Calculated properties

[HSE] Lu3Mg2GaGe2O12 (space group P1, triclinic): calculated band gap Eg = 5.70 eV
[G0W0 with spin-orbit coupling] SnIrBr5 (space group P2_1, monoclinic): calculated band gap Eg = 3.29 eV
[HSE] anti-Ruddlesden-Popper Ba4Sb2O (space group I4/mmm, tetragonal): calculated band gap Eg = 1.19 eV
[HSE] ZnAu2SiTe4 (space group P-4, tetragonal): calculated band gap Eg = 2.41 eV
[r2SCANh] HgGaO2 (space group C2/m, monoclinic): calculated band gap Eg = 1.98 eV
[HSE] NaAlZrO4 (space group Pnma, orthorhombic): calculated band gap Eg = 5.86 eV
[r²SCAN] Ca5Al2Si2N8 (space group Pbcn, orthorhombic): calculated band gap Eg = 3.21 eV
[r2SCANh] Ag15InAl16Te8S24 (space group P1): calculated band gap Eg = 1.95 eV
[HSE] Ca3Cu12NiO16 (space group Fmm2, orthorhombic): calculated band gap Eg = 2.24 eV
[HSE] LaLuO3 (lanthanum lutetium oxide) (space group Ibca, orthorhombic): calculated band gap Eg = 5.03 eV [experimental value: LaLuO3 (Pnma): optical gap 5.6 eV (at an unstated temperature, on a single crystal)]
[r²SCAN] Ga(NO2)3 (space group R-3c, rhombohedral): calculated band gap Eg = 3.09 eV
[HSE] Ba2FeS4 (space group P-1, triclinic): calculated band gap Eg = 2.35 eV
[DD-RSH-CAM with spin-orbit coupling] Tl4Ti3S14 (space group C2/c, monoclinic): calculated band gap Eg = 2.33 eV
[HSE] arsenolite (arsenic(III) oxide): calculated band gap Eg = 5.39 eV [experimental value: band gap 4.0 eV (senarmontite type)]
[HSE] K2TaNbTe4 (space group P-6m2, hexagonal): calculated band gap Eg = 0.91 eV
[HSEsol] LiCuCdSiSe4 (space group I-4): calculated band gap Eg = 2.43 eV
[HSE] Y3InSe5 (space group P2/m, monoclinic): calculated band gap Eg = 1.19 eV
[r²SCAN] TmTa2Pt15Sn2 (space group P4/mmm) (remark: 4f levels left out): calculated band gap Eg = 0.00 eV
[G0W0 with spin-orbit coupling] tetragonal strontium hafnium oxide: calculated band gap Eg = 6.30 eV [experimental value: SrHfO3 (cubic perovskite, Pm-3m): band gap 6.1 eV]
[r²SCAN] KBaHf6N9 (space group P312, trigonal): calculated band gap Eg = 1.92 eV
[r²SCAN] CaGa2Sb2 (space group R-3m, rhombohedral): calculated band gap Eg = 0.00 eV
[HSE] BaDyAgSe3 (space group Cmcm) (remark: 4f levels left out): calculated band gap Eg = 2.07 eV
[HSE] Tl2GeO3 (space group P21/c): calculated band gap Eg = 3.29 eV
[HSE] Gd2MgHfO6 (space group P2_1/m, monoclinic): calculated band gap Eg = 6.07 eV
[HSE06+D3] Ba2ZnGaPO3 (space group P4/nmm, tetragonal): calculated band gap Eg = 1.32 eV
[DD-RSH-CAM with spin-orbit coupling] LiHgBO3 (space group P-6, hexagonal): calculated band gap Eg = 3.89 eV
[r2SCANh] ZnAl16Sn7O32 (space group Pm, monoclinic): calculated band gap Eg = 4.47 eV
[HSE] BaSb2O4 (space group C2/m, monoclinic): calculated band gap Eg = 4.18 eV
[r2SCAN+rVV10] CuMg8Hg6MoTe16 (space group Cm, monoclinic): calculated band gap Eg = 0.00 eV
[r2SCAN+D4] Ge3TeSe2 (space group P3m1, trigonal): calculated band gap Eg = 0.51 eV
[r²SCAN] Na6LiAl3Ge2O12 (space group Pc, monoclinic): calculated band gap Eg = 3.92 eV
[HSE06+D3] Sc2NiBi2 (space group R3m, rhombohedral): calculated band gap Eg = 0.00 eV